We ran HSE06 on Ag1 Ga1 O5 Sc1 Y1 in No. 157 and found that its theoretical band gap is 3.8 eV.

When strontium oxide in No. 166 is calculated with r2SCAN, the theoretical band gap is 3.7 eV. In experiments on SrO (Fm-3m), the band gap is 6.0 eV.

When Bi2Ga4O9 in Pbam is calculated with HSE06, the theoretical band gap is 4.2 eV. As measured, it has a band gap of 2.75 eV (powder).

We ran HSE06 on As6 Ba3 In2 Sr6 Te3 in No. 39 and found that its theoretical band gap is 1.5 eV.

When Al1 Cu1 Mg2 Se4 in No. 31 is calculated with HSE06, the theoretical band gap is 2.8 eV.

We ran PBEsol on Al6 Cd1 Ga3 Hg3 Ir8 Pd3 in No. 25 and found that its theoretical band gap is 0.0 eV.

When Al2 F6 K1 O6 Rb1 Ta2 in No. 44 is calculated with HSE06, the theoretical band gap is 5.9 eV.

We ran HSE06 on Cd14 Ge1 Se16 in No. 8 and found that its theoretical band gap is 1.2 eV.